Calculated properties

## Cu2In2S3Se (C2)
PBE+D4+U results
volume: 21.9 A^3/atom

## 1T-Li₂MnO₂, +1.5% uniaxial deformation along [0001]
SevenNet-l3i5 (machine-learned potential) results
lowest optical phonon frequency at Γ (imaginary shown as negative): 189.6 1/cm

## indium cadmium oxide In₂CdO₄ (I4/mmm, No. 139), P = 4 GPa
DFT (PBEsol) results
volume: 12.6 A^3/atom
experiment: In2CdO4 (Fd-3m) at ambient pressure: volume 13.75 Å³/atom (diffraction)

## KCuHgI4 (P222)
MACE-MPA-0 (machine-learned potential) results
volume: 47.5 A^3/atom

## Ho6Mn8Fe15 (Fm-3m)
DFT (PBE) results
volume: 14.6 A^3/atom

## Cd₃S₂Se (P3m1, No. 156), -2% isotropic strain within the (0001) plane
PET-MAD-S 1.6+D3(BJ) (machine-learned potential) results
remark: without LO-TO splitting
highest optical phonon frequency at Γ: 306 1/cm

## cesium calcium niobium oxide CsCa₂Nb₃O₁₀ (P4/mmm, No. 123)
DFT (PBE) results
electron band mass: 0.46 mₑ

## δ-molybdenum mononitride (P6₃mc, No. 186), +2.4% uniaxial deformation along [0001]
DFT (PBEsol) results
average transverse strain: -0.688 %